Calculated properties

According to r2SCAN+U+rVV10, tetragonal WTl2OCl5 in I4mm has a mean atomic volume of 25.0 Å3/atom.
According to DFT-r2SCAN, orthorhombic Ho6Ni2Sn intermetallic in Immm has a mean atomic volume of 24.8 Å3/atom.
At the r2SCAN+rVV10 level, triclinic C30H30O4 in P-1 shows a mean atomic volume of 8.6 Å3/atom.
According to DFT-r2SCAN, Mg4MnAu5 in P4/mmm has a mean atomic volume of 17.3 Å3/atom.
According to r2SCAN+U, CsFeScF6 in C2 has a mean atomic volume of 19.1 Å3/atom.
According to r2SCAN+rVV10, CrTi3S8 in R-3m has a mean atomic volume of 19.4 Å3/atom.
According to DFT-r2SCAN, orthorhombic Sr5Ca2Zn2 intermetallic in Cmce has a mean atomic volume of 42.2 Å3/atom.
According to r2SCAN+U, orthorhombic cesium europium manganese oxide CsEuMnO3 in Cmcm has a mean atomic volume of 19.6 Å3/atom.
At the DFT-r2SCAN level, tetragonal CoRhPt2 intermetallic in P4mm shows a mean atomic volume of 14.0 Å3/atom.
According to DFT-r2SCAN, orthorhombic Sc5Bi intermetallic in Cmmm has a mean atomic volume of 24.4 Å3/atom.
According to DFT-r2SCAN, Ca2Zn3In in Cm has a mean atomic volume of 22.3 Å3/atom.
According to r2SCAN+rVV10, rhombohedral Ac2SI2 in R-3m has a mean atomic volume of 37.1 Å3/atom.
At the DFT-r2SCAN level, Y3Cu2In9 in Immm shows a mean atomic volume of 23.1 Å3/atom.
According to DFT-r2SCAN, tetragonal titanium niobium aluminum carbide Ti2NbAlC in P4/mmm has a mean atomic volume of 14.8 Å3/atom.
At the DFT-r2SCAN level, HfZn3 in Cmcm shows a mean atomic volume of 15.7 Å3/atom.
At the DFT-r2SCAN level, orthorhombic La2NiSn6 intermetallic in Amm2 shows a mean atomic volume of 26.7 Å3/atom.
According to r2SCAN+U, monoclinic barium silver plutonium oxide Ba2AgPuO6 in C2/m has a mean atomic volume of 16.0 Å3/atom.
According to DFT-r2SCAN, MgNiPt4Ga2 in P4/mmm has a mean atomic volume of 14.2 Å3/atom.
According to DFT-r2SCAN, orthorhombic BaPd5Bi3 intermetallic in Cmcm has a mean atomic volume of 23.4 Å3/atom.
According to r2SCAN+rVV10, C13H12AlCl3N2 in P-1 has a mean atomic volume of 11.6 Å3/atom.
According to r2SCAN+rVV10, monoclinic cesium neodymium protactinium selenide Cs2Nd2PaSe6 in C2/m has a mean atomic volume of 36.5 Å3/atom.
According to r2SCAN+rVV10, triclinic C11H11NO4 in P-1 has a mean atomic volume of 8.4 Å3/atom.
At the DFT-r2SCAN level, cubic strontium iridium niobium oxide Sr2IrNbO6 in Fm-3m shows a mean atomic volume of 12.7 Å3/atom.
According to r2SCAN+rVV10, rhombohedral platinum disulfide in R-3m has a mean atomic volume of 19.3 Å3/atom. As measured, PtS2 (P-3m1) has a volume of 18.26 Å³/atom (diffraction).
At the DFT-r2SCAN level, tetragonal Mn2Pt9Bi intermetallic in P4/mmm shows a mean atomic volume of 15.9 Å3/atom.
At the r2SCAN+U level, rhombohedral Co2NiAsO6 in R3 shows a mean atomic volume of 9.5 Å3/atom.
At the DFT-r2SCAN level, Ba3AgSn3 in C2/m shows a mean atomic volume of 36.5 Å3/atom.
At the DFT-r2SCAN level, tetragonal Mg14InSn intermetallic in P4/mmm shows a mean atomic volume of 22.5 Å3/atom.
At the DFT-r2SCAN level, LiAg2ZnCl6 in P1 shows a mean atomic volume of 22.8 Å3/atom.
According to DFT-r2SCAN, Ca3La4 in I4/mmm has a mean atomic volume of 40.5 Å3/atom.
At the DFT-r2SCAN level, Mo3CoPtN in P213 shows a mean atomic volume of 12.8 Å3/atom.
At the DFT-r2SCAN level, orthorhombic titanium aluminide in Pnma shows a mean atomic volume of 16.1 Å3/atom.